First-principles data

r2SCAN predicts that YbZrO3 (space group Pnma) has a density of 8.06 g/cm3 and a cohesive energy E_c of 6.82 eV per atom.
r2SCAN gives Zr6NiGa2 (space group P-62m) a G of 54.1 GPa and a Young's modulus of 140 GPa.
r2SCAN gives Ag3Co4O8 (space group R-3m) a maximum atomic magnetic moment μ_max of 0.31 μ_B, a μ_0M of 0.00 T, an absolute value of the spin polarization at E_F of 0.0 % and an E(lowest non-FM order) − E(FM) of -4 meV per magnetic atom.
r2SCAN gives the iridium copper hydride IrCu3H6 (space group P-31c) a density of 6.55 g/cm3, an energy relative to the most stable decomposition products of 122 meV/atom and a cohesive energy E_c of 3.16 eV per atom.
a learned potential, which relaxed it where DFT didn't predicts that the iron nickel nitride Fe12NiN4 (space group Im-3) has an equilibrium volume predicted by a machine-learned interatomic potential of 10.55 Å3/atom, a formation energy from geometry optimization with a machine learning interatomic potential alone of 0.036 eV per atom and a MLIP hull distance at the MLIP-optimized geometry of 74 meV/atom.
r²SCAN+rVV10 gives sodium antimonite (NaSbO2) (space group C2/c) a density of 4.92 g/cm3, an energy relative to the most stable decomposition products of 16 meV/atom and a cohesive energy E_c of 4.06 eV per atom.
r2SCAN gives BiMnRuO6 (space group P312) a density of 6.99 g/cm3, an energy relative to the most stable decomposition products of -31 meV/atom and a cohesive energy E_c of 4.70 eV per atom.
G₀W₀@r²SCAN predicts that cesium calcium chloride (CsCaCl3) (space group P6_3/mmc) has a minimum over k of E_c(k) − E_v(k) in r2SCAN-based G0W0 of 8.73 eV and a difference between the direct and fundamental band gaps (G0W0 from r2SCAN) of 0.00 eV.
r²SCAN+rVV10 gives vanadium oxyhydroxide (VO(OH)) (space group P2_12_12_1) a bulk elastic modulus of 168 GPa.
PBE predicts that NaIO2F2 (space group Cmcm) has an atomic volume of 16.7 Å3/atom. When it is measured, the volume is 15.43 Å³/atom (293 K, diffraction).
PBE gives FeVO4·H2O (space group P-1) a theoretical electronic band gap of 1.05 eV.
r²SCAN+rVV10 gives Ba3BiBr3 (space group Pm-3m) a theoretical electronic band gap of 1.13 eV.
optB86b-vdW predicts that the mercury phosphide HgP2 (space group P6_3mc) has a formation enthalpy of 0.03 eV per atom.
r2SCAN gives WC-type zirconium monosulfide a density of 5.72 g/cm3, an energy relative to the most stable decomposition products of -196 meV/atom, a cohesive energy E_c of 6.18 eV per atom and a D(E_F) of 0.07 per eV per atom.
r2SCAN predicts that Cs2Nb2O3N2 (space group C2/m) has a G of 28 GPa and a Young's modulus of 73 GPa.
r2SCAN gives the potassium niobium oxide KNb3O6 (space group Immm) a density of 5.49 g/cm3, an energy relative to the most stable decomposition products of 19 meV/atom, a cohesive energy E_c of 6.39 eV per atom and a D(E_F) of 0.19 per eV per atom.
r2SCAN predicts that aluminum sulfide (Al2S3) (space group R-3c) has a formation enthalpy of -1.21 eV per atom. Experiment gives Al2S3 (P61) a formation enthalpy of -172.9 kcal/mol (298 K, combustion microbomb calorimetry).
HSE06 predicts that the thallium yttrium silver telluride Tl2YAgTe3 (space group P2_1/m) has a theoretical smallest direct gap of 1.73 eV.
r2SCAN gives OsGa3 (space group P42/mnm) a density of 9.30 g/cm3 and a cohesive energy E_c of 4.45 eV per atom.
r²SCAN+rVV10 predicts that Cu2IO6 (space group C2/c) has a theoretical smallest direct gap of 0.53 eV.
r2SCAN gives the lithium iron cobalt germanide LiFeCoGe (space group F-43m) a density of 6.96 g/cm3, a cohesive energy E_c of 3.87 eV per atom and a D(E_F) of 0.157 per eV per atom.
PBE predicts that the cesium barium sulfide Cs4BaS3 (space group Cmcm) has a formation enthalpy of -1.19 eV per atom.
r2SCAN gives Pt2Ga3 intermetallic (space group P-3m1) a bulk elastic modulus of 152 GPa.
r2SCAN gives Sr3CaN2I2 (space group Cm) a formation enthalpy of -1.31 eV per atom.
HSE06 gives the potassium arsenide K7As3 (space group Amm2) an atomic volume of 36.3 Å3/atom.
r2SCAN gives MnPtBe intermetallic (space group Cmcm) a formation enthalpy of -0.64 eV per atom.
r²SCAN+U gives the manganese fluoride Mn3F10 (space group P-1) a density of 3.41 g/cm3 and an energy relative to the most stable decomposition products of 27 meV/atom.
PBE predicts that DyAu2In (space group Fm-3m) has a G of 22 GPa and a Young's modulus of 61 GPa.
DD-r²SCANH with spin-orbit coupling gives anti-Ruddlesden–Popper Ca4As2O (space group I4/mmm) a theoretical electronic band gap of 2.21 eV.
r2SCAN gives the sodium lithium iron chloride NaLiFe2Cl6 (space group Pmn2_1) a formation enthalpy of -1.45 eV per atom.
HSE06 predicts that rubidium sulfide (Rb2S) (space group Pnma) has a theoretical smallest direct gap of 3.12 eV.
r2SCAN predicts that CuCdSi3As5 (space group P1) has a formation enthalpy of -0.13 eV per atom.